At the LDA level, Re1 Se2 Te2 W1 (P-6m2, No. 187) (remark: doubtful: it includes the strain energy of another functional's geometry) shows an E_f of -0.08 eV atom⁻¹.
According to PBEsol, Ge1 Ni4 Si1 (P-6m2, No. 187) (remark: doubtful: it includes the strain energy of another functional's geometry) has an E_f of -0.42 eV atom⁻¹.
According to PBEsol, the niobium vanadium oxide NbV3O8 (Immm, No. 71) has an E_f of -2.55 eV atom⁻¹.
At the PBEsol level, C15 CaIr2 (Fd-3m, No. 227) shows an E_f of -0.42 eV atom⁻¹.
At the PET-OMAD-S (machine-learned potential) level, the cadmium zinc selenide Cd2ZnSe3 (P3m1, No. 156) shows an E_f of -0.58 eV atom⁻¹.
According to PBEsol, Al2 As1 P1 (Pm, No. 6) has an E_f of -0.50 eV atom⁻¹.
At the r2SCAN level, the tantalum tungsten selenide Ta3WSe8 (Cmmm, No. 65) shows an E_f of -0.56 eV atom⁻¹.
According to LDA, the copper titanium oxide CuTiO2 (R3m, No. 160) (remark: doubtful: it includes the strain energy of another functional's geometry) has an E_f of -2.05 eV atom⁻¹.
According to LDA, Ge1 Hf1 O8 Ti2 (P2/m, No. 10) (remark: doubtful: it includes the strain energy of another functional's geometry) has an E_f of -3.11 eV atom⁻¹.
At the PBEsol level, HfZrVS6 (P3m1) shows an E_f of -1.07 eV atom⁻¹.
At the PET-OMAD-S (machine-learned potential) level, As1 Nb4 P3 (C2, No. 5) shows an E_f of -1.00 eV atom⁻¹.
At the PBEsol level, cubic PbTiO3 (Pm-3m, No. 221) shows an E_f of -2.39 eV atom⁻¹. Measurements on PbTiO3 (P4mm) find a formation enthalpy of -1194 kJ/mol, or -2.476 eV/atom (298 K, Kubaschewski's thermochemical tables).
At the SevenNet-0 (machine-learned potential) level, LaTiAl2O6 (P4/mmm) shows an E_f of -2.83 eV atom⁻¹.
According to optB86b-vdW, As2 Ga1 In3 Sb2 (P-4m2, No. 115) (remark: doubtful: it includes the strain energy of another functional's geometry) has an E_f of -0.10 eV atom⁻¹.
At the PET-OMAD-S (machine-learned potential) level, InGaAs2 (C2) (C2 order) shows an E_f of -0.24 eV atom⁻¹.
According to PBE, intermetallic Ni3Tl2Ga (P63/mmc, No. 194) has an E_f of 0.10 eV atom⁻¹.
At the PBEsol level, antiperovskite MgCCo3 shows an E_f of -0.12 eV atom⁻¹.
At the revPBE level, a two-dimensional (2D) nanosheet of niobium telluride NbTe2 shows an E_f of -0.46 eV atom⁻¹.
At the r2SCAN level, C3 Ge1 Pb4 (R3m, No. 160) (remark: doubtful: it includes the strain energy of another functional's geometry) shows an E_f of 1.21 eV atom⁻¹.
According to PW91, intermetallic ScNbMo2Fe2 (Imm2, No. 44) has an E_f of -0.07 eV atom⁻¹.
According to revPBE, the zirconium tungsten oxide ZrW3O8 (P-4m2, No. 115) (remark: doubtful: it includes the strain energy of another functional's geometry) has an E_f of -1.92 eV atom⁻¹.
According to PBE+D3(BJ), As2 Nb2 O9 Pb1 (I4/mmm, No. 139) has an E_f of -1.81 eV atom⁻¹.
According to PET-OMat-S (machine-learned potential), intermetallic La2ScV (Pmm2, No. 25) has an E_f of 0.45 eV atom⁻¹.
At the PBE level, Ge1 O2 (I-4m2, No. 119) shows an E_f of -1.56 eV atom⁻¹. When Ge1 O2 (amorphous) is measured, the formation enthalpy is -129.08 kcal/mol, or -1.8658 eV/atom.